compound, symmetry, system, measured, method, remark, result
AgCd, "P-6m2, no. 187", "(1,1) superlattice", AgCd (Pm-3m): volume 18.46 Å³/atom (diffraction), r2SCAN+D3(BJ), -, cell volume per atom 18.3 A^3/atom
HfTi, P-6m2, 3 + 3 superlattice, -, PBEsol, -, ρλ figure of merit for c-axis transport 20.52 10⁻¹⁶ Ω m²
PtPdTe2Se2, "P3m1, no. 156", "(1,1) superlattice", -, PBEsol, -, formation energy from the elements -0.38 eV per atom
WMoTa2N4, "P-6m2, no. 187", "(1,1) superlattice", -, PET-OMat-S (machine-learned potential), -, bulk elastic modulus 349 GPa
ScSbSeTe2, -, "2D sheet, bilayer, 180° twist, Te on top of Sc", -, PBE+D3(BJ), -, unit-cell parameter a 4.056 Å; mean NN distance 2.875 Å; distance between the outermost atomic planes 16.87 Å; distance between the centres of the two layers 9.969 Å
NbSiC2, "P63mc, no. 186", -, -, PET-OMat-S (machine-learned potential), -, cell volume per atom 12.5 A^3/atom
WNbTi2Zr2N6, "P3m1, no. 156", "(2,2) superlattice", -, PBEsol, -, cell volume per atom 10.4 A^3/atom
InAlCu2O4, "P3m1, no. 156", "(1,1) superlattice", -, PBE+D3(BJ), doubtful: it includes the strain energy of another functional's geometry, formation energy from the elements -1.28 eV per atom
VScSiGe, "P21, no. 4", "(2,2) superlattice", -, LDA, -, electronic density of states near the Fermi level (within about 0.4 eV) 0.619 states/eV per atom
NbSSe, -, 2D sheet, -, LDA, -, electronic density of states near the Fermi level (within about 0.2 eV) 0.886 states/eV per atom
CrFeN2, P3m1, -, -, PET-OMat-S (machine-learned potential), -, cell volume per atom 10.1 A^3/atom
NbReP2, Pmm2, -, -, revPBE, doubtful: it includes the strain energy of another functional's geometry, formation energy from the elements -0.57 eV per atom